{"compound": "triclinic Al2C6Cl10N2S4", "space_group": "P-1, No. 2", "method": "r²SCAN+D4", "atomic volume [A^3/atom]": 22, "experiment": "volume 22.63 Å³/atom (293 K, diffraction)"}
{"compound": "tetragonal At2Cl2Cs2Sn", "space_group": "I4/mmm, No. 139", "method": "HSE06 hybrid DFT", "effective mass of electrons [m_0]": 0.30}
{"compound": "CTe2", "space_group": "P42/mnm", "method": "r²SCAN+D4", "effective mass of electrons [m_0]": 0.66}
{"compound": "rhombohedral RbBr (rubidium bromide)", "space_group": "R3m, No. 160", "method": "r2SCAN meta-GGA", "atomic volume [A^3/atom]": 42, "experiment": "RbBr (Fm-3m): volume 40.65 Å³/atom (diffraction)"}
{"compound": "tetragonal Ni3Ti5", "space_group": "P4/mmm, No. 123", "system": "-1.2% biaxial strain in the (001) plane", "method": "MS0", "D(E) averaged from about 0.2 eV below to about 0.2 eV above E_F [states/eV per atom]": 0.890}
{"compound": "tetragonal AuRhV", "space_group": "I4mm, No. 107", "method": "MACE-MPA-0 (machine-learned potential)", "remark": "without LO-TO splitting", "top zone-centre optical mode [cm⁻¹]": 201}
{"compound": "tetragonal BiGaIr2Nb2", "space_group": "I-42d, No. 122", "system": "on the lattice of Nb2Co2GaBi", "method": "MACE-MPA-0 (machine-learned potential)", "incompressibility [GPa]": 347}
{"compound": "cubic AlLaS3", "space_group": "Pm-3m, No. 221", "method": "DFT-LDA", "atomic volume [A^3/atom]": 19}
{"compound": "orthorhombic Hg5Se4SnTe2", "space_group": "Pmm2, No. 25", "method": "DFT-LDA", "D(E) averaged from about 0.4 eV below to about 0.4 eV above E_F [states/eV per atom]": 0.453}
{"compound": "Zr4Ir4FeCoNi2Al4", "space_group": "I-42m", "system": "+1.5% biaxial strain in the (001) plane", "method": "SevenNet-l3i5 (machine-learned potential)", "atomic volume [A^3/atom]": 15}
{"compound": "monoclinic AlGa2InN2P2", "space_group": "P2, No. 3", "system": "-2% uniaxial strain along [010]", "method": "r2SCAN meta-GGA", "D(E) averaged from about 0.2 eV below to about 0.2 eV above E_F [states/eV per atom]": 0.040, "strain energy [meV atom⁻¹]": 2.024, "uniaxial stress (tension positive) [GPa]": -1.910}
{"compound": "orthorhombic Ge4Li4Y3", "space_group": "Immm, No. 71", "method": "HSE06 hybrid DFT", "atomic volume [A^3/atom]": 19}
{"compound": "C4H6S2", "space_group": "Fdd2", "method": "r²SCAN+D3(BJ)", "remark": "doubtful", "reciprocal of the direction-averaged inverse hole effective mass [m_0]": 4.692}
{"compound": "sigma-AlTa2", "system": "+1% uniaxial strain along [100]", "method": "optPBE-vdW", "calculated band-gap energy [eV]": 0.0, "experiment": "unstrained AlTa2 (P42/mnm): band gap 0 eV (metallic, no gap)"}
{"compound": "Sc4TiMnCo6", "space_group": "P-3m1", "method": "PET-OMat-S (machine-learned potential)", "incompressibility [GPa]": 126}
{"compound": "tetragonal Te2V5", "space_group": "I4/mmm, No. 139", "method": "HSE06+D3(BJ)", "formation energy [eV/atom]": -0.2}
{"compound": "hexagonal Bi2CoHf3Zr3", "space_group": "P-62m, No. 189", "method": "MGGAC", "D(E) averaged from about 0.2 eV below to about 0.2 eV above E_F [states/eV per atom]": 0.641}
{"compound": "hexagonal GeLuZn", "space_group": "P63/mmc, No. 194", "method": "DFT (PBEsol)", "lowest optical phonon frequency at Γ (imaginary shown as negative) [cm⁻¹]": 58.20}
{"compound": "monoclinic Hg3PbTe4", "space_group": "Pm, No. 6", "method": "PET-MAD-S 1.6 (machine-learned potential)", "atomic volume [A^3/atom]": 38}
{"compound": "cubic Ru3W", "space_group": "Pm-3m, No. 221", "method": "HSE06 hybrid DFT", "calculated band-gap energy [eV]": 0.0}
{"compound": "tetragonal Ag2AlBaSe4", "space_group": "I-42m, No. 121", "method": "HSE06 hybrid DFT", "formation energy [eV/atom]": -1.0}
{"compound": "rhombohedral AuNi2Sn4", "space_group": "R-3m, No. 166", "system": "+2.4% biaxial strain in the (11-20) plane", "method": "PET-MAD-S 1.6 (machine-learned potential)", "atomic volume [A^3/atom]": 20}
{"compound": "tetragonal BeHg4Te5", "space_group": "I-4, No. 82", "system": "+2.4% biaxial strain in the (001) plane, other dimensions held", "method": "HSEsol", "calculated direct gap E_g,dir [eV]": 0.352}
{"compound": "IrCoSi", "space_group": "P4/nmm", "method": "SevenNet-l3i5 (machine-learned potential)", "polycrystalline shear modulus in the Voigt-Reuss-Hill approximation [GPa]": 56.81, "aggregate Young's modulus Y (VRH) [GPa]": 160.1, "single-crystal elastic constant C11 [GPa]": 319.5, "single-crystal elastic constant C12 [GPa]": 254.3, "single-crystal elastic constant C13 [GPa]": 269.1, "single-crystal elastic constant C33 [GPa]": 465.7}